Calculated properties

formula & symmetry & case & theory & remark & calculated band gap [eV] & experiment \\
\hline
AlVTe$_{2}$O$_{8}$ & P2$_{1}$/c, No. 14 & - & PBEsol & - & 2.56 & band gap 2.9 eV (UV-vis diffuse reflectance) \\
CdP4 & P21/c & on the r2SCAN structure & DD-r2SCANH with spin-orbit coupling & - & 1.02 & optical gap 1.0 eV (monoclinic, polycrystal, 300 K, optical absorption edge) \\
Zn$_{2}$In$_{2}$S$_{5}$ & R3m, No. 160 & r2SCAN+rVV10 optimized structure & PBEsol-1/2 & - & 1.14 & band gap 2.7 eV (IIIa, 300 K, direct, E perpendicular to c, absorption) \\
LiBa4Ga5Se12 & P-421c & on the r2SCAN+rVV10 structure & r2SCANh & - & 3.04 & - \\
ZrSiO4 & I41/amd & on the r2SCAN structure & evGW0 & - & 7.65 & band gap 7.1 eV (estimate from synchrotron-excited luminescence spectra) \\
rock-salt SrTe & Fm-3m & on the r2SCAN+rVV10 structure & QSGW & - & 3.68 & smallest direct gap 3.6 eV (optical spectroscopy) \\
CsHoZnTe$_{3}$ & Cmcm, No. 63 & - & HSEsol & 4f levels left out & 2.00 & band gap 2.12 eV (orthorhombic, approximate) \\
α-dirhodium trioxide & - & - & MS2 & - & 1.43 & band gap 1.4 eV (I) \\
NaAsSe$_{2}$ & Pbca, No. 61 & r2SCAN+rVV10 optimized structure & r2SCAN0 & - & 2.42 & NaAsSe2 (Pc): band gap 1.75 eV (powder, optical absorption edge) \\
iodine(I) chloride & P2$_{1}$/c, No. 14 & - & HSE06 & it relaxed far from the starting structure & 3.09 & - \\
α-aluminium oxide hydroxide & - & - & PBE0 & - & 8.41 & - \\
CsBa$_{2}$SnS$_{4}$Cl & P2$_{1}$/c, No. 14 & - & B3LYP & - & 3.87 & CsBa2SnS4Cl (α, monoclinic): band gap 2.6 eV \\
zircon-type lutetium vanadate & I4$_{1}$/amd, No. 141 & using the r²SCAN-relaxed structure & HSE06 & - & 4.47 & band gap 3.87 eV (luminescence excitation spectra) \\
magnesium thioindate & Imma, No. 74 & - & HSEsol & - & 2.04 & - \\
tetragonal TlInTe2 & I4/mcm & on the r2SCAN+rVV10 structure & r2SCAN with spin-orbit coupling & - & 0.64 & band gap 0.86 eV (indirect) \\
AgAlTe2 & I-42d & on the r2SCAN+rVV10 structure & HSE06 & - & 2.08 & band gap 2.35 eV \\
La$_{10}$OSe$_{14}$ & I4$_{1}$/acd, No. 142 & - & HSE06 & - & 2.30 & - \\
olivine-type cadmium orthogermanate & - & using the r²SCAN-relaxed structure & G0W0 from r2SCAN, plus r2SCAN's shift by spin-orbit coupling & - & 3.25 & band gap 3.15 eV (indirect) \\
pyrite-type MnSe2 & Pa-3 & on the r2SCAN structure & LAK & - & 1.07 & - \\
lithium azide & C2/m, No. 12 & - & vdW-DF2 & - & 3.56 & - \\
Cs3As & P63cm & - & PBE & - & 0.00 & - \\
iron(II) pyroborate & P-1, No. 2 & r2SCAN+U relaxed structure & PBEsol with its own U and V & - & 4.08 & band gap 3.6 eV (absorption edge from diffuse reflectance) \\
barium diazide & P2$_{1}$/m, No. 11 & - & HSE06 & - & 5.12 & - \\
red bronze KMo$_{3}$O$_{9}$ & - & r2SCAN+U relaxed structure & HSE06 & - & 1.01 & - \\
Cs$_{2}$HgSe$_{2}$ & Pbam, No. 55 & r2SCAN+rVV10 optimized structure & LC-ωPBE & - & 7.62 & optical gap 3.0 eV (at an unstated temperature, by diffuse reflectance, on a powder) \\
NiO & Fm-3m & - & HSE06+D3 & D3 may have made this false & 4.59 & band gap 4.0 eV (rocksalt (cubic)) \\
Ba$_{2}$V$_{4}$Te$_{3}$O$_{18}$ & C2/c, No. 15 & using the r²SCAN-relaxed structure & r2SCANh & - & 3.97 & - \\
Sm4GaSbS9 & Aea2 & - & HSE06, corrected for spin-orbit coupling & 4f levels left out & 3.04 & band gap 2.23 eV (orthorhombic) \\
hexaindium heptasulfide & P2$_{1}$/m, No. 11 & - & r2SCAN+D4 & - & 0.39 & band gap 0.75 eV (intrinsic dark conductivity) \\
chromium dichloride & Pnnm, No. 58 & - & r2SCAN0 & - & 4.93 & - \\
KIn(TeO$_{3}$)$_{2}$ & Pnma, No. 62 & using the r²SCAN-relaxed structure & DD-RSH-CAM with spin-orbit coupling & - & 5.37 & - \\
rock-salt BaS & Fm-3m & on the r2SCAN+rVV10 structure & mBJ & - & 3.27 & band gap 3.8 eV (rock salt) \\